DFT results

Formula & Space group & Case & expt. & Method & Result \\
\hline
CuMoSe₂ & Cm, #8 & - & - & r2SCAN meta-GGA & heat of formation -0.36 eV atom⁻¹ \\
KAgO₂ & Cmcm, #63 & - & - & r2SCAN meta-GGA & volume 18.7 A^3/atom \\
Ra2CoF6 & I4/mmm & - & - & r2SCAN+U fit to orders & width of the magnon spectrum from mapping the energies of magnetic orders onto a spin model 21 meV; paramagnetic Curie temperature θ_p by total-energy mapping of magnetic orders -126 K; magnon speed from a fit to the energies of magnetic configurations 9.5 km/s; molecular-field Néel point (fit to ordered spin states) 123 K \\
CsCuZrSe₃ & Cmcm, #63 & - & - & r2SCAN meta-GGA & net magnetic moment μ 0.00 μB/atom \\
CsLi₃Cd₂Se₄ & P3̄m1, #164 & - & - & HSE06 hybrid DFT & calculated minimum direct energy gap 2.14 eV \\
BaSiO₃ (barium metasilicate) & Pna2₁, #33 & - & - & HSE06 hybrid DFT & volume 16.2 A^3/atom \\
1T-palladium disulfide & - & - & PdS2 (Pbca): volume 18.99 Å³/atom (diffraction) & r2SCAN+rVV10 & volume 17.6 A^3/atom \\
PtAuF6 & P-1 & - & - & r2SCAN meta-GGA & volume 13.9 A^3/atom \\
LiMn₄O₅ & P2, #3 & - & - & r2SCAN+U & maximum on-site magnetic moment 3.95 μB; saturation magnetisation μ_0M_s 0.00 T; energy change from FM to the most stable non-FM ordering -71.1 meV per magnetic atom \\
CsICl₂ (cesium dichloroiodide) & R3̄m, #166 & - & density 3.86 g/cm³ & r2SCAN meta-GGA & D_calc 3.79 g/cm^3; formation energy with respect to competing phases -41 meV/atom; energy of cohesion 2.45 eV atom⁻¹ \\
Ce3CuZn2Al3 & P-62m & - & - & DFT (PBE) & heat of formation -0.33 eV atom⁻¹ \\
MnCr3N4 & P-6m2 & no spin & - & DFT (PBE) & heat of formation -0.40 eV atom⁻¹ \\